First-principles data

formula	symmetry	system	observed	method	remark	result
VCuI2F	P2/m, No. 10	-	-	r2SCAN	-	E_f -1.07 eV atom⁻¹
ordered Sn0.25Si0.75O2	P2/m, No. 10	-	-	MACE-MPA-0+D3(BJ) (machine-learned potential)	-	V/N 9.0 Å³ per atom
TiO2	P3_121, No. 152	+1.2% (0001) biaxial strain	unstrained TiO2 (P42/mnm): volume 10.41 Å³/atom (diffraction)	PBEsol	-	V/N 19.9 Å³ per atom
TaWCr2P4	Amm2, No. 38	-	-	r2SCAN	-	volumetric mass density 8.980 g/cm3; mean nearest-neighbour (NN) spacing 2.375 Å; cell parameter a 3.164 Å; b lattice parameter 6.261 Å; c lattice constant 11.06 Å; Cr-site bond length averaged over the 6 nearest neighbours 2.367 Å
ordered Hf0.25Ti0.75Ge0.5Si1.5	P2, No. 3	+1.5% (001) biaxial strain	-	PBEsol	-	density of states within about 0.4 eV of the Fermi energy 0.370 states/eV per atom
ordered Ge0.5Si2.5N4	Pm, No. 6	uniaxially strained by +1% along [010]	-	r2SCAN	-	cell parameter a 7.645 Å; b lattice parameter 2.964 Å; c lattice constant 7.670 Å; volumetric mass density 3.579 g/cm3; mean nearest-neighbour (NN) spacing 1.738 Å; minimum first-shell distance around N 1.713 Å
CuCd2ZnO4	Pm, No. 6	-	-	PBE	-	volumetric mass density 6.078 g/cm3; mean nearest-neighbour (NN) spacing 2.040 Å; cell parameter a 5.406 Å; b lattice parameter 3.461 Å; c lattice constant 6.100 Å; β (conventional cell) 91.34 degrees
Ge9Si	I-4m2	-	-	Tersoff (force field)	-	stiffness matrix element C44 67.31 GPa
Ca3ZrTi2O9	P4/mmm	-	-	rigid-ion Morse (force field)	-	V/N 12.4 Å³ per atom
Fe5Co3	C2/m	-2.4% biaxial strain in the (001) plane	-	PBEsol	-	net magnetic moment μ 2.20 μB/atom
Ru4Rh2CoNiAl8	Cmmm, No. 65	-	-	r2SCAN	-	density of states within about 0.4 eV of the Fermi energy 0.394 states/eV per atom
Mn3SnN	R-3m	+1.5% biaxial strain in the (0001) plane	unstrained Mn3SnN (Pm-3m): ordered moment 2.5 μB (powder, for Mn, 250 K, neutron diffraction)	PBE	-	density of states within about 0.4 eV of the Fermi energy 0.661 states/eV per atom; highest spin moment of any atom 2.740 μB; strain energy E_s 4.109 meV/atom; average in-plane stress (σ_xx + σ_yy)/2 (tensile > 0) 3.576 GPa
In2GaSb3S9	-	nanosheet	-	PBE	doubtful	CBM depth below vacuum 4.54 eV
ScInN2	P4/mmm	+0.5% uniaxial strain along [001]	-	PBE	-	calculated E_g (direct) 1.101 eV
ordered PbS0.8Se0.2	I4/mmm, No. 139	-	-	PBE	-	V/N 27.7 Å³ per atom
4H-SiC	P6_3mc, No. 186	-3% (0001) biaxial strain	unstrained SiC (4H, P63mc): band gap 3.25 eV (300 K)	HSE06@PBE	-	calculated bandgap energy 2.94 eV
bridgmanite (MgSiO3)	Pnma, No. 62	uniaxially strained by +0.75% along [100]	unstrained MgSiO3 (Pnma): volume 8.14 Å³/atom (298 K, diffraction)	rigid-ion Morse (force field)	-	V/N 8.7 Å³ per atom
TaVO5	Pnma, No. 62	(001) plane strained biaxially by -3.6%, remaining dimensions unchanged	-	PBEsol	-	calculated bandgap energy 2.11 eV
α-quartz SiO2	P3221	-0.8% biaxial strain in the (0001) plane	unstrained SiO2 (P3221): volume 12.56 Å³/atom (diffraction)	non-SCC DFTB (tight binding)	-	V/N 12.1 Å³ per atom
LaAu	Cmcm, No. 63	+1% (001) biaxial strain	-	PBEsol	-	density of states within about 0.2 eV of the Fermi energy 0.741 states/eV per atom; ⟨v_F⟩ 4.367 10⁵ m/s; strain energy E_s 1.222 meV/atom; average in-plane stress (σ_xx + σ_yy)/2 (tensile > 0) 0.715 GPa
Ru3Sb	Pmmn, No. 59	-	-	PBE	without LO-TO splitting	highest-frequency Γ mode without LO–TO splitting 226 cm-1
Cu6FeGeS8	F-43m, No. 216	-2.4% (001) biaxial strain	-	PET-OMat-S (machine-learned potential)	-	strain energy E_s 4.654 meV/atom; average in-plane stress (σ_xx + σ_yy)/2 (tensile > 0) -1.714 GPa
MgZnO2	R-3m	-	-	PBE	-	compression modulus 153 GPa
ordered GaSe0.25S0.75	P3m1, No. 156	+2.4% strain along the [1-100] axis, no transverse cell relaxation	-	PBE+D3(BJ)	-	strain energy E_s 3.717 meV/atom; uniaxial stress (tension positive) 2.388 GPa
ordered W0.5Mo0.5S2	-	nanosheet, in-plane strain: +2.25%, biaxial	-	PBEsol	-	CBM depth below vacuum 4.38 eV
FeCoNi	P3m1, No. 156	-	-	PBE	-	density of states within about 0.2 eV of the Fermi energy 1.160 states/eV per atom; ⟨v_F⟩ 2.554 10⁵ m/s; spin polarization around the Fermi energy -70.10 %; highest spin moment of any atom 2.446 μB
BaPbTi2O6	Fm-3m, No. 225	at 16 gigapascals	-	AM05	-	calculated E_g (direct) 2.004 eV
Cu2CdSiTe4	I-42m	at 4 GPa	Cu2CdSiTe4 (tetragonal, I-42m) at ambient pressure: a = 6.073 Å, density 5.8811 g/cm³ (calculated from X-ray cell)	PBEsol	-	cell parameter a 5.979 Å; c lattice constant 11.52 Å; volumetric mass density 6.277 g/cm3; mean nearest-neighbour (NN) spacing 2.527 Å
MoSe2	-	nanosheet, in-plane strain: +2%, biaxial	-	GFN1-xTB (tight binding)	-	lowest zone-centre optic mode frequency (negative when imaginary) 135.9 cm-1
InAlSb2	R3m	-	-	PBEsol	-	lowest zone-centre optic mode frequency (negative when imaginary) 37.46 cm-1
ordered GeS0.25Se0.75	Pm, No. 6	uniaxially strained by -0.75% along [010]	-	rev-vdW-DF2	-	cell parameter a 4.403 Å; b lattice parameter 3.811 Å; c lattice constant 10.87 Å; volumetric mass density 5.093 g/cm3; mean nearest-neighbour (NN) spacing 2.541 Å; minimum first-shell distance around Ge 2.440 Å
ordered Hf0.375Ti0.625N	P-4m2, No. 115	-	-	SevenNet-l3i5 (machine-learned potential)	without LO-TO splitting	highest-frequency Γ mode without LO–TO splitting 576 cm-1